DFT results

PBEsol+D3 run on hexagonal Sr2Au2PAs (P-6m2, #187) finished: volume = 22.9 Å³ per atom
MVS run on tetragonal Fe4Ir2GaGe (P-4m2, #115) finished: net moment = 1.49 μB per atom
DFT (PBEsol) run on rhombohedral W2Ru5 (R-3m, #166), +1.2% (0001) biaxial strain finished: density of states within about 0.2 eV of the Fermi level = 1.132 states/eV per atom, energy relative to the unstrained cell = 7.972 meV/atom, mean in-plane stress, positive in tension = 7.258 GPa
DFT (PBEsol) run on Pb2Sn4ZnCdTe8 (Fmmm) finished: energy of formation = -0.28 eV per atom
hybrid DFT (HSE06) run on orthorhombic Ga6AsP5 (C222, #21) finished: calculated band gap = 2.16 eV
DFT (r2SCAN) run on monoclinic HfCr2TiN2 (Pm, #6), +2.25% shear deformation between [100] and [010] finished: net moment = 0.35 μB per atom
DFT (PBEsol) run on orthorhombic Y4PSb3 (Cmmm, #65) finished: volume = 26.9 Å³ per atom
DFT (PBEsol) run on tetragonal Ba2Zn7Cd (P-4m2, #115) finished: density of states within about 0.2 eV of the Fermi level = 0.719 states/eV per atom
Hartree-Fock run on monoclinic SrPb2SnTe3S (Pm, #6), constrained to the CaPb2SnTe3S lattice finished: calculated band gap = 4.96 eV
DFT (r2SCAN) run on cubic Tm3PbC (Pm-3m, #221) finished: net moment = 1.01 μB per atom
SevenNet-0 (machine-learned potential) run on CaLaFe4Si4 (P4/mmm) finished: lowest optical phonon at the zone centre (negative if imaginary) = 85.81 cm⁻¹
hybrid DFT (HSE06) run on C4H7I2NS2 (Cc) finished: volume = 18.4 Å³ per atom [measured: volume 15.58 Å³/atom (293 K, diffraction)]
DFT (PBEsol) run on NbNiPt (Pma2) finished: density of states within about 0.4 eV of the Fermi level = 1.217 states/eV per atom, spin polarisation near the Fermi level = -0.20 %, largest spin moment on one atom = 0.114 μB
GAM run on YTaGe (P4/nmm) (remark: doubtful: the average over energy may be far from the value at the Fermi level itself, and can even change the other way) finished: density of states within about 0.2 eV of the Fermi level = 0.961 states/eV per atom
DFT (r2SCAN) run on monoclinic YScN2 (C2/m, #12) finished: shortest distance from Y to its first shell of neighbours = 2.347 Å, longest distance from Y to its first shell of neighbours = 2.429 Å
DFT (r2SCAN) run on HfZrTi2Pd2 (P4mm) finished: density of states within about 0.4 eV of the Fermi level = 0.705 states/eV per atom, energy relative to the I4/mmm order with 100% unlike pairs = -4.416 meV/atom